Computed values

| Crystal | Symmetry | Method | Result | experimental value |
|---|---|---|---|---|
| potassium hexafluorobismuthate | Fm-3m, cubic | PBE0 | volume 25.2 Å³ per atom | KBiF6 (P-4c2): volume = 17.33 Å³/atom (diffraction) |
| BaRu2O6 | P-31m, trigonal | r2SCAN+rVV10 | largest atomic moment 1.38 μB; magnetisation 0.00 T | - |
| W2MoB | Amm2, orthorhombic | a learned potential, which relaxed it where DFT didn't | volume, as a learned potential alone relaxes it 13.50 Å³ per atom; formation energy, as a learned potential alone relaxes it 0.127 eV per atom; energy above rivals, as a learned potential alone relaxes it 371 meV per atom | - |
| Sr2LaMn2O7 | I4mm, tetragonal | r2SCAN | volume 12.4 Å³ per atom | - |